First-principles data

Crystal, Symmetry, Case, observed, Method, Remark, Cell volume per atom [A^3/atom]
MgCdHg2SeTe3, Cm, -, -, MACE-MPA-0+D3(BJ) (machine-learned potential), -, 33.2
ScAl3N4, R3m, +1.5% (0001) biaxial strain, -, DFT (r2SCAN), -, 11.7
Zr3Co4Ge4, Immm, -, -, hybrid DFT (HSE06), -, 14.6
Cd4S3Se, I4/mmm, uniaxial [100] strain of -2%, -, r2SCAN-L, -, 21.0
Y2Pt3NiAl2, P3m1, -, -, DFT (PBEsol), -, 17.7
Al2MoNi, Cmmm, -, -, HISS, -, 13.2
Au2Ge2BiSb, Pm, +0.5% uniaxial strain along [001], -, HSEsol, doubtful: it relaxed to a cell whose proportions differ from the given one's by over 8%, 22.0
diamond-cubic Ge, Fd-3m, -, "volume 22.64 Å³/atom (298 K, diffraction)", Tersoff (force field), -, 22.6
ZrMoNi2Ge4, P4mm, -, -, DFT (PBEsol), -, 14.8
zinc-blende AlP, F-43m, -, -, GFN1-xTB (tight binding), -, 21.5
Pb4STe3, C2/m, -, -, DFT (r2SCAN), -, 32.6
Sc2B3C, Imm2, -, -, hybrid DFT (HSE06), -, 9.4
ZrAg2In, P4mm, -, -, PET-OMAD-S (machine-learned potential), -, 19.0
Pd4SiGe, Imma, -, -, vdW-DF3-opt2, -, 15.1
rock-salt SrSe, Fm-3m, -, volume 30.23 Å³/atom (diffraction), optB88-vdW, -, 30.9
Ba2CdB2O6, C2/m, -, -, hybrid DFT (HSE06), -, 13.7